DFT results

| Compound | Space group | System | measured | Theory | Remark | Result |
|---|---|---|---|---|---|---|
| Te2SeSO8 | Cm | +1% uniaxial strain along [010], other dimensions held | - | GLLB-SC | - | calculated minimum direct band gap 4.871 eV |
| Al$_{4}$Co$_{2}$NbTa | P-4m2 | - | - | PET-OMat-S (machine-learned potential) | - | shear modulus (VRH average) 42.48 GPa; VRH Young's modulus 114.6 GPa; elastic stiffness c11 177.9 GPa; elastic stiffness c12 142.1 GPa; elastic stiffness c13 101.7 GPa; elastic stiffness c33 133.8 GPa |
| MoCs$_{3}$O$_{3}$Cl$_{3}$ | R3 | - | - | PBEsol | doubtful | electron effective mass 5.73 m_0 |
| GaIn$_{2}$P$_{3}$ | Immm | - | - | r²SCAN-L | doubtful: it includes the strain energy of another functional's geometry | ΔE$_{f}$ -0.04 eV/atom |
| HfW3C2N2 | R-3m | - | - | PET-OMat-S (machine-learned potential) | - | elastic stiffness c44 183.2 GPa; Voigt-Reuss-Hill Poisson ratio ν$_{VRH}$ 0.376; longitudinal wave velocity of the polycrystalline aggregate 5.341 km/s; isotropic aggregate V$_{S}$ 2.382 km/s; Debye temperature derived from elastic moduli 361.4 K |
| In2Ge2O7 | Fd-3m | -1.2% uniaxial strain along [110] | unstrained In2Ge2O7 (C2/m): volume = 12.73 Å³/atom (300 K, diffraction) | HSE06 | - | cell volume per atom 10.4 A^3/atom |
| SnMg$_{2}$GeP$_{4}$ | I-4 | - | - | HSE03 | doubtful | electron effective mass 0.40 m_0 |
| Cd3SnSi2O8 | C2/m | - | - | SevenNet-l3i5 (machine-learned potential) | - | shear modulus (VRH average) 13.34 GPa; VRH Young's modulus 36.99 GPa; Voigt-Reuss-Hill Poisson ratio ν$_{VRH}$ 0.386; longitudinal wave velocity of the polycrystalline aggregate 3.770 km/s; isotropic aggregate V$_{S}$ 1.624 km/s; Debye temperature derived from elastic moduli 221.5 K |